Formula  Symmetry  Case  Theory  Remark  Result  experiment
Pt3O8  R-3  -  HSE06  -  ΔE_f 0.09 eV atom⁻¹  -
Ni3Sn4  C2/m  pressure: 5 GPa  PET-OMat-S (machine-learned potential)  -  cell volume per atom 17.4 Å³/atom  Ni3Sn4 (C2/m) at ambient pressure: volume = 17.86 Å³/atom (diffraction)
LaTi2Ga4  I4/mmm  -  r2SCAN  -  ΔE_f -0.54 eV atom⁻¹  -
CdSiCl6  R-3  -  SG4  -  theoretical smallest valence-to-conduction band gap at the same k-point 2.524 eV  -
Mg2Ga2Se5  P-3m1  -  HSE06+D3(BJ)  -  theoretical smallest valence-to-conduction band gap at the same k-point 1.460 eV  -
ZnCN2  R-3m  -  PBEsol  -  cell volume per atom 10.5 Å³/atom  ZnCN2 (I-42d): volume = 13.16 Å³/atom (293 K, diffraction)
Ta2W4Nb  R-3m  -  HSE12s  without LO-TO splitting  highest-frequency Γ mode without LO–TO splitting 253 cm⁻¹  -
Ga6P2AsSb3  P3m1  -  PET-OMat-S (machine-learned potential)  -  bulk modulus 54 GPa  -
RhPtAl2  Cmmm  -  vdW-DF-cx  -  ΔE_f -1.00 eV atom⁻¹  -
CaZrO3  R3c  -  LMBJ  -  hole conductivity effective mass (directional harmonic mean) 3.073 m0  -
BaMgAl3  I-4m2  in the unit cell of BaMgGa3  PBEsol  -  density of electronic states g(E) within roughly 0.2 eV on either side of the Fermi level 0.364 states/eV per atom; direction-averaged ω_p 4.024 eV; ab-plane unscreened plasma frequency 4.324 eV; ω_p ∥ c 3.345 eV; direction-averaged ρλ 20.06 10⁻¹⁶ Ω m²; basal-plane resistivity scaling figure of merit (ρ_0λ) 18.32 10⁻¹⁶ Ω m²  -
TiNiGe  Pnma  -  PBEsol  -  cell volume per atom 13.5 Å³/atom  -